Calculated properties

## ideal β-cristobalite germanium oxide
DFT-PBEsol results
remark: doubtful: two programs disagree under PBEsol
computed E_gap: 2.79 eV
expt.: GeO2 (rutile, P42/mnm): optical gap 5.35 eV (direct-allowed transition)

## LaPtAs (#109), (110)-plane biaxial strain: +1.5%
DFT-r2SCAN results
remark: without LO-TO splitting
highest-frequency Γ mode without LO–TO splitting: 218 1/cm

## Ti2ZnN MAX phase, uniaxial strain ∥ [1-100]: +2.4%
r2SCAN+rVV10 results
DOS within ~0.2 eV of EF: 0.456 states/eV per atom
energy difference ΔE with respect to the unstrained lattice: 6.218 meV per atom
uniaxial stress (tension positive): 6.646 GPa

## tetradymite (Bi2Te2S) (R-3m)
BEEF-vdW results
average volume per atom: 34.2 Å^3/atom
expt.: volume 32.29 Å³/atom (diffraction)